V5Cu (space group Cmmm) was studied in PBEsol, where its volume equals 12.7 Å3/atom.
Within HSE06, full-Heusler Co2FeGe (uniaxial [110] strain of +2.4%, laterally clamped) is found to have a lowest optical phonon frequency at Γ (imaginary shown as negative) of 181.2 1/cm.
Within r2SCAN+rVV10, Br6MoNa2 (space group R-3) (-3% uniaxial strain parallel to [11-20]) is found to have a density of electronic states g(E) within roughly 0.2 eV on either side of the Fermi level of 0.356 states/eV per atom, a spin polarization P close to the Fermi level of 100 %, a maximum local spin moment of 1.674 Bohr magnetons, an elastic strain energy of 2.090 meV atom⁻¹ and a uniaxial stress σ (positive in tension) of -0.750 GPa.
Within HSE06, AlAs3In3P (space group Pmm2) (under 1 GPa pressure) is found to have a volume of 25.9 Å3/atom.
Within r2SCAN, Mg6InAl (space group P4/mmm) (remark: doubtful: the k-mesh, or the interpolation on it, may be too coarse) is found to have a density of electronic states g(E) within roughly 0.2 eV on either side of the Fermi level of 0.369 states/eV per atom.
In3Mg2Rh (space group R-3m) was studied in HSE06, where its volume equals 21.1 Å3/atom.
Within PBEsol, titanium monoselenide (space group P63/mmc) is found to have a lowest optical phonon frequency at Γ (imaginary shown as negative) of 175.1 1/cm.
AsCuS (space group P-3m1) was studied in LDA (remark: without LO-TO splitting), where its highest optical phonon frequency at Γ equals 360 1/cm.
SrRuO4F (space group C2/m) was studied in PBEsol+DMFT, where its largest long-lived d-shell local moment in the paramagnetic state equals 0.496 Bohr magnetons, its instantaneous d-shell moment (maximum over sites) equals 1.713 Bohr magnetons and its mass enhancement factor equals 1.327.
MgZn5S4Se2 (space group P3m1) (+1% biaxial strain in the (0001) plane) was studied in r2SCAN, where its lowest optical phonon frequency at Γ (imaginary shown as negative) equals 36.50 1/cm, its relative permittivity εr (electronic contribution, averaged over directions) equals 5.383, its n_avg (long-wavelength limit, mean over directions) equals 2.320 and its signed birefringence (nε − nω) equals -0.019.
silicon disulfide (space group Cc) was studied in PBEsol, where its Debye temperature from elastic wave velocities equals 319.2 K.
hcp Al (space group P63/mmc) was studied in HSE06, where its lowest optical phonon frequency at Γ (imaginary shown as negative) equals 142.5 1/cm.
AlCaF6 (space group Fm-3m) (-0.75% uniaxial strain parallel to [111]) was studied in PET-MAD-S 1.6 (machine-learned potential) (remark: without LO-TO splitting), where its highest optical phonon frequency at Γ equals 604 1/cm.
Within LDA, GeSi8Sn (space group Cm) is found to have an electron band mass of 0.25 mₑ.
Nb2VMn (space group Fm-3m) was studied in HSEsol (remark: doubtful: a missing or small moment may come from starting with too little spin, or none), where its density of electronic states g(E) within roughly 0.2 eV on either side of the Fermi level equals 0.917 states/eV per atom.
Within HISS+SOC, ε-molybdenum trioxide (+1.5% uniaxial strain parallel to [001]) is found to have a calculated Eg (direct) of 4.913 eV. In experiments on MoO3 (orthorhombic alpha-MoO3, Pnma), the smallest direct gap is 3.2 eV (nanostructure, diffuse reflectance spectroscopy).
Within HSE06, cadmium gallium selenide (space group P-42m) is found to have a calculated band gap of 1.98 eV. When CdGa2Se4 (defect chalcopyrite, I-4) is measured, the band gap is 2.32 eV (direct, unpolarized optical absorption).
BCNa (space group P-6m2) was studied in HSE06 (remark: doubtful: it includes the strain energy of another functional's geometry), where its E_form equals -0.05 eV per atom.
HfO8Sr6 (space group Fm-3m) was studied in r2SCAN+rVV10, where its calculated Eg (direct) equals 4.069 eV.
Se3Te5Y4 (space group Fmm2) was studied in PBEsol, where its polycrystalline transverse sound velocity equals 2.270 km s⁻¹ and its Debye temperature from elastic wave velocities equals 255.6 K.
FeMnNb4Ta4 (space group Cmmm) (uniaxial [010] strain of +2.4%, laterally clamped) was studied in MACE-MPA-0 (machine-learned potential), where its elastic strain energy equals 9.550 meV atom⁻¹ and its uniaxial stress σ (positive in tension) equals 7.667 GPa.
Within LDA, ClLiNa2O (space group P4/mmm) (remark: doubtful) is found to have a directional harmonic mean hole mass ⟨1/mh*⟩⁻¹ of 2.612 mₑ.
trigonal AgC2N3 (space group P3121) (+3% uniaxial strain along [1-100]) was studied in PBEsol (remark: without LO-TO splitting), where its highest optical phonon frequency at Γ equals 2375 1/cm.
Within LDA, Ga3Pd2Sc3Si (space group P-62m) (with the lattice vectors of Sc3Pd2Al3Si) (remark: doubtful) is found to have a density of electronic states g(E) within roughly 0.2 eV on either side of the Fermi level of 0.381 states/eV per atom.